Simulation summary

rigid-ion Morse (force field) predicts that ordered Sn0.5Ge0.5O2 (space group Pnc2) has a volume of 11 Å³ per atom. r2SCAN+D3(BJ) predicts that Pt1 Te1 (space group R-3m) ((0001) in-plane biaxial strain of +1.6%) has a volume of 23 Å³ per atom. Experimentally, unstrained Pt1 Te1 (R-3m) has a volume of 22.65 Å³/atom (diffraction). MACE-MPA-0+D3(BJ) (machine-learned potential) gives Zn2GeTe4 (space group I-42m) (+1.5% uniaxial strain along [100]) a volume of 30 Å³ per atom. r2SCAN gives Ga1 Mg1 Nb1 Os1 (space group F-43m) a volume of 15 Å³ per atom.